Simulation summary

HSEsol gives Ag8In8OTe15 (space group C2) a volume of 31.4 A^3/atom.
r²SCAN predicts that Mg6Bi2PN (space group Fm-3m) has a volume of 19.9 A^3/atom.
r²SCAN predicts that Be2Sn2SbP3 (space group C2) has a volume of 21.8 A^3/atom.
r²SCAN gives Ti4NbC4 (space group I4/m) a volume of 11.5 A^3/atom.
r²SCAN gives ThCu2P2 (space group P-3m1) a volume of 18.1 A^3/atom. Measurements on it find a volume of 18.18 Å³/atom (diffraction).
r²SCAN gives GdInO3 (space group Ibca) a volume of 14.5 A^3/atom. In experiments on GdInO3 (P63cm), the volume is 14.27 Å³/atom (273 K, diffraction).
r²SCAN predicts that DyPtBi (space group F-43m) has a volume of 24.9 A^3/atom.
r2SCAN+rVV10 gives BaGa2Se4 (space group Cccm) a volume of 28.6 A^3/atom.
r²SCAN predicts that YMg4Ga2 (space group P4_2/mnm) has a volume of 21.5 A^3/atom.
r²SCAN predicts that YHf44B90 (space group Cmmm) has a volume of 9.9 A^3/atom.
r²SCAN gives Zn2Zr3O8 (space group P6_3mc) a volume of 12.6 A^3/atom.
r²SCAN predicts that KBaIr (space group P-3m1) has a volume of 47.4 A^3/atom.
r2SCAN+U+rVV10 gives clinopyroxene SrMnGe2O6 a volume of 12.9 A^3/atom.
r2SCAN+rVV10 gives In2S5 (space group C2/m) a volume of 23.1 A^3/atom.
B3LYP gives weberite-type La3TaO7 (space group Cmcm) a volume of 15.5 A^3/atom.
r²SCAN predicts that LaHfF7 (space group P2_1) has a volume of 17.3 A^3/atom.
r²SCAN gives Al7C3N3 (space group P63mc) a volume of 11.1 A^3/atom. Experimentally, it has a volume of 10.99 Å³/atom (diffraction).
r2SCANh predicts that Mg8Cd8O15S (space group P1) has a volume of 11.6 A^3/atom.
r²SCAN gives HfCoAs (space group P4/nmm) a volume of 15.0 A^3/atom.
GGA-PBEsol predicts that Mg31Ru32TlP32 (space group Cm) has a volume of 14.5 A^3/atom.
r²SCAN predicts that ScMg12 (space group I4/mmm) has a volume of 23.1 A^3/atom.
r²SCAN predicts that Ta54B (space group P4/mmm) (no spin) has a volume of 17.9 A^3/atom.
r2SCAN+rVV10 predicts that defect chalcopyrite CdGa2S4 has a volume of 22.4 A^3/atom. Experimentally, it has a volume of 22.37 Å³/atom (diffraction).
r²SCAN gives Li3Zn(CO3)(PO4) (space group P2_1) a volume of 10.2 A^3/atom.
r²SCAN gives CrGe53 (space group F-43m) a volume of 22.9 A^3/atom.
r2SCAN+rVV10 predicts that Ge4TeSe3 (space group P3m1) has a volume of 24.9 A^3/atom.
r2SCAN+rVV10 gives GaPSe2S2 (space group P222) a volume of 26.8 A^3/atom.
r²SCAN gives Gd3ScO6 (space group Ia-3) a volume of 14.7 A^3/atom.
LDA gives Ca3Ga3N5 (space group P-1) a volume of 13.2 A^3/atom.
r2SCAN+rVV10 predicts that Mg5CdS6 (space group C2/m) has a volume of 18.0 A^3/atom.
r²SCAN gives Sr2AuN (space group Cmcm) a volume of 23.5 A^3/atom. Experiment gives Sr2AuN (Cmcm) a volume of 23.61 Å³/atom (diffraction).
r2SCAN+rVV10 gives Cu5S4 (space group P3m1) a volume of 16.2 A^3/atom.